{"compound": "Pd2Si", "space_group": "Immm", "expt.": "Pd2Si (P-62m): Debye temperature 337 K (calorimetric, low-temperature specific heat)", "method": "DFT-PBEsol", "vt (polycrystal) [km s⁻¹]": 2.393, "Debye temperature from elastic constants [K]": 334.8}
{"compound": "AsIrLa", "space_group": "#109", "system": "+1% (100) biaxial strain", "method": "DFT-r2SCAN", "c-axis length [Å]": 15.08, "ρ_calc [g cm⁻³]": 10.07, "average nearest-neighbor distance [Å]": 2.717, "shortest As–neighbor distance in the first coordination shell [Å]": 2.457, "longest As bond length in the first coordination shell [Å]": 2.485, "strain perpendicular to the (100) plane [%]": -1.186}
{"compound": "BaCd2O3", "space_group": "#71", "method": "AM05", "remark": "doubtful", "direction-averaged hole mass mh (harmonic mean) [m₀]": 0.853}
{"compound": "zinc monosulfide", "space_group": "#156", "system": "+2.4% (0001) biaxial strain", "method": "Stillinger-Weber (force field)", "strain energy per atom [meV atom⁻¹]": 6.603, "mean in-plane normal stress in the tension-positive convention [GPa]": 2.320}
{"compound": "Cl5FO2W2", "space_group": "#12", "method": "r²SCAN+rVV10", "mean Cl NN distance [Å]": 2.322}
{"compound": "Au2Si2Y", "space_group": "#139", "method": "DFT (LDA)", "remark": "without LO-TO splitting", "highest phonon wavenumber at q = 0 (without LO–TO splitting) [1/cm]": 513}
{"compound": "ThCr2Si2-type Co2LaP2", "system": "at p = 4 GPa", "method": "DFT-PBEsol", "volume [Å³/atom]": 14.9}
{"compound": "PtCoNi2Si2", "space_group": "P4mm", "method": "DFT-HSE06", "bulk modulus B [GPa]": 230}
{"compound": "In2O3S3Si2", "space_group": "#1", "method": "PET-MAD-S 1.6 (machine-learned potential)", "volume [Å³/atom]": 17.1}
{"compound": "Cu3HfS4", "space_group": "#215", "method": "optB88-vdW", "density of states within about 0.4 eV of the Fermi energy [states/eV per atom]": 0.729}
{"compound": "magnesium aluminium oxide", "space_group": "#74", "expt.": "MgAl2O4 (Fd-3m): volume 9.87 Å³/atom (diffraction)", "method": "r²SCAN+D3(BJ)-ATM", "volume [Å³/atom]": 9.2}
{"compound": "AlAu3", "space_group": "#194", "method": "DFT-PBEsol", "ΔEf [eV per atom]": -0.24}
{"compound": "2H-molybdenum(IV) telluride", "space_group": "#194", "system": "at p = 1 GPa", "expt.": "MoTe2 (P63/mmc) at ambient pressure: thermal conductivity 2.5 W/(m K) (single crystal, along c, 300 K, TDTR), thermal conductivity 19 W/(m K) (single crystal, in the basal plane, 300 K, beam-offset TDTR)", "method": "rev-vdW-DF2", "lowest q = 0 optical phonon frequency ν_opt (minus sign if imaginary) [1/cm]": 28.20, "lattice thermal conductivity (κxx + κyy + κzz)/3 at 300 K [W/(m K)]": 15.93, "κL perpendicular to c at 300 K [W/(m K)]": 22.06, "lattice thermal conductivity in the c direction at 300 K [W/(m K)]": 3.649, "κl,avg (300 K, no isotope scattering) [W/(m K)]": 16.97}
{"compound": "IrPSb", "space_group": "#14", "method": "DFT-HSE06", "ΔEf [eV per atom]": -0.74}
{"compound": "BaC2", "space_group": "C2/c", "system": "on the lattice of SrC2", "method": "DFT-PBEsol", "computed minimum direct band gap [eV]": 1.214}
{"compound": "In3N2P", "space_group": "#156", "system": "+1% axial strain in the [11-20] direction", "method": "DFT-HSE06", "density of states within about 0.4 eV of the Fermi energy [states/eV per atom]": 0.048, "strain energy per atom [meV atom⁻¹]": 0.629, "tension-positive uniaxial stress [GPa]": 1.165}